DFT results

We ran CHGNet 0.3.0 (machine-learned potential) on hexagonal La2O3 (space group P-3m1) and found that its atomic volume is 16.7 A^3/atom. In the lab, La2O3 (Ia-3) shows a volume of 18.62 Å³/atom (diffraction). We ran rigid-ion Morse (force field) on kyanite (Al2SiO5) (space group P-1, triclinic) and found that its atomic volume is 9.1 A^3/atom. Measurements on it find a volume of 9.14 Å³/atom (diffraction). When tetragonal ZrNbN2 (space group P4/mmm, tetragonal) (uniaxial [110] strain of -3%) is calculated with PET-OMat-S (machine-learned potential), the atomic volume is 11.4 A^3/atom. When Bi2Se (space group I41/amd) (+1% uniaxial strain along [001]) is calculated with DFT-PBEsol, the atomic volume is 31.4 A^3/atom. We ran PET-OMat-S (machine-learned potential) on LaGdB8C4 (space group I4/mmm) and found that its atomic volume is 9.3 A^3/atom. When chalcopyrite CuGaS2 (biaxial ε∥ = +1.2%, (100) plane) is calculated with DFT-PBEsol, the atomic volume is 18.8 A^3/atom. In experiments on unstrained CuGaS2 (I-42d), the volume is 18.75 Å³/atom (diffraction). We ran r2SCAN+D3(BJ) on monoclinic In3GaTeSe3 (space group Pm, monoclinic) and found that its atomic volume is 29.8 A^3/atom. We ran PET-OMat-S+D3(BJ) (machine-learned potential) on trigonal In2GaAs3 (space group P3m1, trigonal) (biaxial ε∥ = +3%, (0001) plane) and found that its atomic volume is 27.9 A^3/atom.